DFT-PBE gives a neutral Pt vacancy (V_Pt) in antifluorite K2PtCl6 (space group Fm-3m, cubic) (simulation box of 36 atoms) a calculated widest gap near the Fermi level of 1.418 eV and a calculated gap between filled and empty levels of 0.000 eV.
DFT (r2SCAN) gives Hg3Sn (space group C2/m) a density of states within about 0.4 eV of the Fermi level of 0.384 states/eV per atom.
DFT-PBE predicts that a (10-10)-oriented slab of ZrN (~8 Å thick, outermost Zr replaced by Hf) has a calculated band gap of 0.0 eV.
MACE-MPA-0 (machine-learned potential) predicts that BaSrRuO4 (space group I4mm, tetragonal) has a volume of 15 Å³/atom.
DFT-PBE gives NiBi2 (space group C2/m, monoclinic) a volume of 24 Å³/atom.
DFT-PBEsol predicts that rock-salt CsF (space group Fm-3m) has a volume of 26 Å³/atom. In experiments on it, the volume is 27.11 Å³/atom (diffraction).
DFT-PBE gives CrTaC2 (space group P-6, hexagonal) a density of 10.02 g/cm³, a mean distance to the nearest neighbour of 2.024 Å, a lattice constant a of 5.092 Å, a lattice constant c of 5.688 Å and a mean distance from Cr to its 3 nearest neighbours of 2.000 Å.
PET-OMat-S (machine-learned potential) predicts that a neutral N vacancy (V_N) (site 4 of 6) in Y2Ga2AlInN6 (space group P1, triclinic) (36-atom supercell, referenced to the pure elements) has a defect formation energy of 2.1 eV.
PBE+D3(BJ) gives Br on the Se site (Br_Se) (next to 3 Ga) in InGaSe2 (space group R3m, rhombohedral) (ε_biaxial = +2%, strain plane (0001) in the ordered-cell basis, doping level 1/14) a lattice constant a of 3.971 Å, a lattice constant c of 24.12 Å, a mean distance from the doped site to its 3 nearest neighbours of 2.729 Å and a change in volume per atom of 0.390 %.
revTPSS gives a (11-20) slab of Cd2SSe (space group P3m1, trigonal) (8.6 Å thick film) an ionization energy of 6.0 eV.
DFT-PBE gives a (111)-oriented slab of Fe3Pt (~9 Å thick, outermost Fe replaced by Cu) a work function of 4.7 eV.
DFT-PBE predicts that CdAg (space group R-3m) has a resistivity times mean free path, ρλ (along c) of 9.162 10⁻¹⁶ Ω m².